DFT results

When a neutral lithium interstitial defect in MgGa2O4 (magnesium gallium oxide) in R3m (28 atoms per supercell, pure elements as reference) is calculated with PBEsol, the E_form is 1.2 eV.
We ran EAM (force field) on NiCu9 intermetallic in P-6m2 and found that its bulk elastic modulus is 141 GPa.
When TiTaSi4 (titanium tantalum silicide) in F222 is calculated with PBE, the volume per atom is 14 Å³ per atom.
When the (111) surface of Fe in Fm-3m (7.9 Å film) is calculated with PBE, the near-Fermi-level density of states (DOS, window half-width ≈ 0.2 eV) is 1.976 states/eV per atom, the spin polarization around the Fermi energy is -2.25 % and the highest spin magnetic moment among all atomic sites is 1.002 μB.
We ran LDA on beta-tin Si in I41/amd and found that its volume per atom is 15 Å³ per atom. In the lab, Si (Fd-3m) shows a volume of 20.02 Å³/atom (298 K, diffraction).
We ran LDA on the (001) surface plane of ZrPtSi (zirconium platinum silicide) in Pnma (d_slab = 3.8 Å) (remark: doubtful: it includes the strain energy of another functional's geometry) and found that its surface energy γ is 2.6 J/m^2.
When ZrNbN2 (zirconium niobium nitride) in P-6m2 is calculated with r2SCAN+rVV10, the computed E_gap is 0.0 eV.
We ran PBE on BaAg2Se2 (barium silver selenide) in I4/mmm and found that its a is 4.244 angstrom and its c-axis length is 14.16 angstrom.
When perovskite KNiF3 in Pm-3m is calculated with r2SCAN, the a is 3.996 angstrom. Experiment gives KNiF3 (Pm-3m) a = 4.013 Å (perovskite, cubic perovskite cell).
We ran LDA on a (100) film of MnO2 (manganese oxide) (roughly 9 angstroms thick) (remark: not the ground state) and found that its a is 2.808 angstrom, its b-axis lattice constant is 4.490 angstrom, its avg. NN distance rNN is 1.812 angstrom and its thickness between the outermost atoms is 8.383 angstrom.
We ran PBE on LuFeGaO4 in Cm and found that its highest spin magnetic moment among all atomic sites is 3.565 μB.
When a neutral Ti-on-Nb antisite (site 1 of 2) in Ti4Nb3Al9 in P4/mmm (32-atom cell) is calculated with LAK, the near-Fermi-level density of states (DOS, window half-width ≈ 0.4 eV) is 0.545 states/eV per atom.
When a neutral O interstitial in Pb2TiNbO6 in P4/mmm (30-atom cell, from the pure elements) is calculated with PBE (remark: doubtful: it includes the strain energy of another functional's geometry), the E_form is -1.3 eV.
When ordered Mg0.6Zn0.4O in Immm is calculated with SevenNet-0+D3(BJ) (machine-learned potential), the volume per atom is 10 Å³ per atom.
We ran PBE+D2 on a neutral germanium vacancy defect (site 3 of 5) in ordered Si0.5Ge2.5N4 in Cc (28 atoms/cell) and found that its computed largest eigenvalue gap in the neighborhood of the Fermi level is 1.778 eV and its computed HOMO-LUMO gap is 0.000 eV.
We ran PBEsol on the (11-20) surface plane of ZnSiAsBi in R3m (d_slab = 8.3 Å) and found that its computed E_gap is 0.2 eV.
When Fe6PtPd in P4/mmm is calculated with PBEsol, the near-Fermi-level density of states (DOS, window half-width ≈ 0.4 eV) is 1.147 states/eV per atom, the spin polarization around the Fermi energy is -41.76 % and the highest spin magnetic moment among all atomic sites is 2.674 μB.
When the (0001) surface plane of beta-Si3N4 in P63/m (d_slab = 7.2 Å) is calculated with HSE06@PBE, the computed smallest valence-to-conduction band gap at the same k-point is 3.355 eV. When bulk Si3N4 (γ, spinel, Fd-3m) is measured, the band gap is 5.05 eV (direct).
We ran rev-vdW-DF2 on the (010) surface plane of ordered Ga0.25Al0.75 in C2/m (d_slab = 14.6 Å) and found that its near-Fermi-level density of states (DOS, window half-width ≈ 0.2 eV) is 0.403 states/eV per atom.
We ran r2SCAN on VTaC2 (vanadium tantalum carbide) in R-3m and found that its a is 3.067 angstrom and its c-axis length is 14.84 angstrom.
We ran PBE on NaLi2AgCl4 (sodium lithium silver chloride) in R3m (remark: doubtful: it includes the strain energy of another functional's geometry) and found that its heat of formation is -1.5 eV atom⁻¹.
When ordered CdSe0.5Te0.5 in R3m is calculated with HSE06@PBE, the computed largest eigenvalue gap in the neighborhood of the Fermi level is 0.959 eV and the computed HOMO-LUMO gap is 0.959 eV.
When substitutional nickel on the iridium site in IrAl3 intermetallic in Pm-3m (1 out of 8) is calculated with PW91 (remark: doubtful: it includes the strain energy of another functional's geometry), the substitutional energy is 1.1 eV.
When substitutional lithium on the copper site in AlCu intermetallic in P-6m2 (1 out of 18) is calculated with r2SCAN, the a is 2.749 angstrom, the c-axis length is 4.068 angstrom, the average nearest-neighbor distance at the 12-coordinate dopant site is 2.680 angstrom and the volume change per atom is 0.456 %.